Computed values

Compound  Space group  Method  Remark  Result  experimental value
HfZrZnIn  #139  rev-vdW-DF2  -  energy of formation -0.27 eV per atom  -
GeS2  #14  r2SCAN+D3(BJ)  -  mean distance from the Ge site to its 4 nearest neighbours 2.226 Å  -
Nb2MnRu  #225  PET-OMat-S (machine-learned potential)  -  bulk modulus 206 GPa  -
In2Sc3P4N  #8  SOGGA  -  density of states within about 0.4 eV of the Fermi level 0.219 states/eV per atom  -
InGa6Sb7  #119  r2SCAN+SOC  doubtful: the gap is so narrow that the bands may be crossed or inverted  calculated band gap 0.07 eV  -
TiSi3C4  #25  GFN1-xTB (tight binding)  -  lowest optical phonon at the zone centre (negative if imaginary) 165.1 cm⁻¹  -
IrPtAl4  #12  DFT-r2SCAN  -  resistivity at 300 K 40.3 μΩ cm  -
Ba2Ag5BiSe3S3  #8  DFT-HSE06  doubtful: it includes the strain energy of another functional's geometry  energy of mixing from Ba2Ag5BiS6 and Ba2Ag5BiSe6 in the C2/m structure 7.303 meV/atom  -
RuPt2  I4/mmm  DFT-r2SCAN  -  density 18.12 g/cm³; mean distance to the nearest neighbour 2.671 Å; lattice constant a 3.340 Å; lattice constant c 8.074 Å; mean distance from the Pt site to its 14 nearest neighbours 2.893 Å  -
hcp In  #194  vdW-DF-cx  -  volume 26.8 Å³ per atom  In (I4/mmm): volume = 25.49 Å³/atom (diffraction)
K2AgI2Br  #71  DFT-PBEsol  -  hole mass (harmonic mean over directions) 0.868 m_e  -
TiPtCu  P-6m2  DFT-HSE06  -  energy of formation -0.52 eV per atom  -